First-principles data

With rVV10, we obtain for C16H8N2 (P-1) (at 2 GPa) a calculated bandgap of 1.17 eV.

Calculations on BiBr2SbSr4 (P21/m) with DFT-HSE06 yield a calculated bandgap of 1.34 eV.

Calculations on AlCo2Ta (Fm-3m) ((001) in-plane biaxial strain of -1%) with MVS yield a calculated bandgap of 0.00 eV.

With DFT-HSE06, we obtain for CsF5FrMn (Pmmm) (using the FrRbMnF5 cell parameters) a calculated bandgap of 4.20 eV.

With MS-B86bl, we obtain for Mg2CdAs2O8 (P-1) a calculated bandgap of 3.12 eV.

With DFT (LDA), we obtain for SnZn3Se4 (I4/mmm) a calculated bandgap of 0.00 eV.

With DFT-HSE06, we obtain for FeS2 (Pnnm) (using the FeSe2 cell parameters) a calculated bandgap of 2.35 eV.

With DFT-r2SCAN, we obtain for C10H4Cl4N2O2 (C2/c) (at 1.5 GPa) a calculated bandgap of 2.77 eV.

Measurements on unstrained SSe3Sn4 (alloy, Pnma) find a band gap of 0.94 eV (300 K). With DFT-HSE06, we obtain for SSe3Sn4 (C2/m) (-1.6% [001] uniaxial strain) a calculated bandgap of 0.00 eV.

With DFT-r2SCAN, we obtain for C3Nb2Ta2Ti2 (C2/m) a calculated bandgap of 0.00 eV.

Experiment gives GeO2 (rutile, P42/mnm) a band gap of 4.68 eV. Calculations on α-PbO2-type GeO2 (Pbcn) with DFT-HSE06 yield a calculated bandgap of 3.81 eV.

Calculations on Cs4TlSb3 (Pmm2) with DFT-r2SCAN yield a calculated bandgap of 0.00 eV.

Calculations on As7In8Sb (P-4m2) ((001) in-plane biaxial strain of +1.2%) with DFT-HSE06 yield a calculated bandgap of 0.15 eV.

Calculations on Al2CuNiRu2 (P4mm) (+1% [100] uniaxial strain) with DFT-PBEsol yield a calculated bandgap of 0.00 eV.

Calculations on AlGaIn2O6 (Cm) with DFT-PBEsol yield a calculated bandgap of 1.80 eV.

Calculations on orthorhombic Re2U ((001) in-plane biaxial strain of +1%) with HSE12s yield a calculated bandgap of 0.00 eV.